DFT results

Formula & Symmetry & lab value & Method & Remark & Atomic volume [Å^3/atom] \\
\hline
PdPtSe$_{2}$Te$_{2}$ & No. 14 & - & r²SCAN & - & 22.2 \\
PtRu$_{5}$ & No. 187 & - & r²SCAN & - & 13.8 \\
AlAs$_{3}$In$_{3}$P & No. 123 & - & r²SCAN & - & 21.3 \\
Na2CrF4 & P21/c & volume = 12.92 Å³/atom (diffraction) & r²SCAN & - & 12.6 \\
Sc3RuCoAl3Ga & P-6, no. 174 & - & optPBE-vdW & - & 16.9 \\
As$_{4}$CdSn$_{2}$Zn & No. 82 & - & MACE-MPA-0 (machine-learned potential) & - & 27.8 \\
Pt$_{4}$Ta & No. 87 & - & r2SCAN-L & - & 15.9 \\
HfPd3 & R-3m & HfPd3 (P63/mmc): volume = 15.57 Å³/atom (diffraction) & GGA-PBEsol & - & 15.5 \\
HfTaIr6 & Fm-3m & - & r²SCAN & - & 15.1 \\
Br$_{12}$Cs$_{4}$PbSn$_{3}$ & No. 87 & - & r²SCAN & - & 39.6 \\
NiSi$_{2}$Sr & No. 166 & - & GGA-PBEsol & - & 18.5 \\
Bi$_{3}$SbSi$_{2}$Zn$_{2}$ & No. 1 & - & PET-OMat-S+D3(BJ) (machine-learned potential) & - & 29.7 \\
I$_{6}$KRbSn & No. 7 & - & MACE-MPA-0 (machine-learned potential) & - & 45.6 \\
Mo$_{3}$Se$_{4}$Te$_{2}$ & No. 8 & - & rev-vdW-DF2 & - & 22.2 \\
C$_{3}$Ta$_{2}$Zr & No. 139 & - & r²SCAN & - & 11.7 \\
Al$_{3}$As$_{4}$GaIn$_{2}$Sb$_{2}$ & No. 1 & - & PET-OMAD-S (machine-learned potential) & - & 26.4 \\
HfN$_{2}$OZr & No. 107 & - & GGA-PBEsol & - & 17.3 \\
Pb$_{5}$SSe$_{3}$Te & No. 8 & - & PET-OMAD-S (machine-learned potential) & - & 28.8 \\
CoIrNb$_{2}$ & No. 31 & - & MACE-MPA-0 (machine-learned potential) & doubtful: it relaxed to a cell whose proportions differ from the given one's by over 8% & 15.8 \\
Cd$_{3}$Pb$_{4}$SSe$_{4}$Te$_{2}$ & No. 8 & - & GGA-PBEsol & - & 27.0 \\
BaCu2Se2 & Pnma & volume = 21.75 Å³/atom (diffraction) & PET-OMat-S (machine-learned potential) & - & 22.1 \\
IrAl2 & Cmcm & - & r²SCAN & - & 15.1 \\
Ga$_{4}$Hf$_{3}$N$_{2}$Ti$_{9}$ & No. 69 & - & PET-OMAD-S (machine-learned potential) & - & 15.3 \\
CdCu$_{3}$O$_{6}$Sn$_{2}$ & No. 99 & - & r2SCAN+rVV10 & - & 12.7 \\